Simulation summary

crystal & space group & system & theory & remark & result & lab value \\
\hline
CdSnSSe & Pmm2, orthorhombic & - & revPBE & without LO-TO splitting & ω$_{max}$(Γ) 202 cm^-1 & - \\
Ti$_2$PbBaO$_6$ & Pmm2, orthorhombic & - & DFT (PBE) & - & heat of formation -2.7 eV/atom & - \\
NaInTe2 & I4/mcm & at 1 GPa & DFT (r2SCAN) & - & directionally averaged hole effective mass (harmonic mean) 0.502 mₑ & - \\
CrNO$_4$ & Cmcm, orthorhombic & - & DFT (r2SCAN) & - & density 2.642 g/cm³; average nearest-neighbour interatomic distance 1.530 Å; lattice parameter a 6.243 Å; unit-cell parameter b 9.753 Å; length of lattice vector c 5.367 Å; average distance from the N site to its 4 nearest neighbors 2.051 Å & - \\
CoAu2Cu & C2/m & - & DFT (PBEsol) & - & shortest bond length from Cu to its first coordination sphere 2.666 Å; maximum distance from Cu to its first-shell neighbors 2.823 Å & - \\
YS2VO8 & Aem2 & - & PBE+U & - & cell volume per atom 13 Å³ per atom & - \\
CsCl-type HgLa & - & - & RPBE & - & cell volume per atom 31 Å³ per atom & volume = 28.25 Å³/atom (diffraction) \\
rutile (titanium dioxide) & - & - & GFN1-xTB (tight binding) & without LO-TO splitting & ω$_{max}$(Γ) 668 cm^-1 & highest zone-centre phonon = 826 cm⁻¹ (rutile, Raman-active B2g mode) \\
ordered Sn$_{0.5}$Ge$_{0.5}$Se$_2$ & P2/m, monoclinic & +1.5% biaxial strain parallel to (100) & PBE+D3(BJ) & - & cell volume per atom 24 Å³ per atom & - \\
RuGe2 & Cmce & +1% biaxial strain in the (001) plane & PET-MAD-S 1.6 (machine-learned potential) & - & cell volume per atom 16 Å³ per atom & - \\
SnTiSr$_2$O$_6$ & Pmm2, orthorhombic & - & SevenNet-l3i5 (machine-learned potential) & - & cell volume per atom 13 Å³ per atom & - \\
PbGeAs$_2$ & R3m, rhombohedral & - & DFT (PBEsol) & doubtful & length of lattice vector c 18.35 Å & - \\
ordered Cd$_{0.5}$Zn$_{0.5}$S & P3m1, trigonal & -1.2% biaxial strain parallel to (10$\bar{1}$0) & DFT (r2SCAN) & - & length of lattice vector c 26.00 Å; density 4.537 g/cm³; average nearest-neighbour interatomic distance 2.390 Å; shortest bond length from Cd to its first coordination sphere 2.490 Å; maximum distance from Cd to its first-shell neighbors 2.519 Å; (10$\bar{1}$0) out-of-plane strain 1.212 % & - \\
NiCo$_2$Fe & P4/mmm, tetragonal & - & PET-OMat-S (machine-learned potential) & - & cell volume per atom 11 Å³ per atom & - \\
La$_2$NP & R$\bar{3}$m, rhombohedral & +0.5% biaxial strain parallel to (0001) & PET-OMAD-S (machine-learned potential) & - & wavenumber of the lowest-lying optical phonon at the Brillouin zone centre (negative if imaginary) -73.01 cm^-1 & - \\
WMoTe4 & - & sheet, -1% biaxial strain in its plane & Stillinger-Weber (force field) & - & energy relative to the unstrained structure 2.490 meV atom⁻¹; average in-plane stress σ$_{2D}$ (+ tensile, − compressive) -1.099 N/m & - \\
SnBrI & P3m1 & - & DFT-LDA & - & elastic constant C$_{33}$ 24.14 GPa; elastic constant C$_{44}$ 8.74 GPa & - \\
SnHfS$_2$Se$_2$ & - & freestanding sheet, +3% in-plane biaxial strain & DFT (PBEsol) & doubtful & E$_{vac}$ − E$_{CBM}$ 6.1 eV & - \\
ordered Mg$_{0.5}$Zn$_{0.5}$O & P$\bar{4}$m2, tetragonal & - & WC & - & theoretical E$_{gap}$ 1.9 eV & Mg0.5Zn0.5O (alloy): band gap = 4.5 eV (film, metastable solid solution) \\
Zn3BiPAs2 & P-6m2 & - & DFT-LDA & doubtful & DOS within ~0.2 eV of E$_F$ 0.139 states/eV per atom & - \\
Al$_5$YN$_6$ & P$\bar{3}$m1, trigonal & P = 12 GPa & rev-vdW-DF2 & - & cell volume per atom 9 Å³ per atom & - \\
ordered Ta$_{0.5}$Nb$_{0.5}$N & Imm2, orthorhombic & - & TPSS & - & theoretical E$_{gap}$ 0.4 eV & - \\
Au$_2$Rb$_2$I$_5$Cl & Cm, monoclinic & -3% biaxial strain parallel to (100) & DFT-LDA & - & average electron effective mass 0.14 mₑ & - \\
MoSn$_3$Se$_6$Te$_2$ & Pm, monoclinic & - & DFT (PBEsol) & doubtful: it includes the strain energy of another functional's geometry & heat of formation -0.2 eV/atom & - \\
Sc$_2$CaSi$_2$O$_8$ & P$\bar{3}$c1, trigonal & -2.4% biaxial strain parallel to (0001) & rigid-ion Morse (force field) & - & cell volume per atom 14 Å³ per atom & - \\
CdO & Fm-3m & at 12 GPa & DFT (PBEsol) & - & lattice parameter a 4.580 Å; density 8.879 g/cm³; average nearest-neighbour interatomic distance 2.290 Å; shortest bond length from Cd to its first coordination sphere 2.290 Å; maximum distance from Cd to its first-shell neighbors 2.290 Å; volumetric change -6.671 % & CdO (cubic, Fm-3m) at ambient pressure: a = 4.695 Å; CdO (rock-salt, Fm-3m) at ambient pressure: density = 8.15 g/cm³ \\
GeNBr & - & freestanding sheet & hybrid DFT (HSE06) & - & theoretical E$_g$^dir 2.623 eV & - \\
SnCu$_2$Ag & Pmm2, orthorhombic & - & DFT (r2SCAN) & - & DOS within ~0.2 eV of E$_F$ 0.266 states/eV per atom & - \\
CuSeS & Pca2$_1$, orthorhombic & +2% biaxial strain parallel to (001) & WC & - & cell volume per atom 18 Å³ per atom & - \\
Zr$_2$SrCaO$_6$ & P4/mmm, tetragonal & - & DFT (PBE) & - & theoretical E$_g$^dir 3.599 eV & - \\
NiCoFe$_2$ & P4/mmm, tetragonal & -2.25% strain along the [100] axis, no transverse cell relaxation & DFT-LDA & - & density of states at the Fermi level 1.333 states/eV per atom; average v$_F$ 2.601 10⁵ m/s; degree of spin polarisation around E$_F$ 1.53 %; largest local magnetic moment (spin contribution) 2.300 μB & - \\
NiAs-type molybdenum mononitride & - & -1% biaxial strain parallel to (0001) & DFT (r2SCAN) & - & DOS within ~0.2 eV of E$_F$ 0.439 states/eV per atom; average v$_F$ 7.389 10⁵ m/s & - \\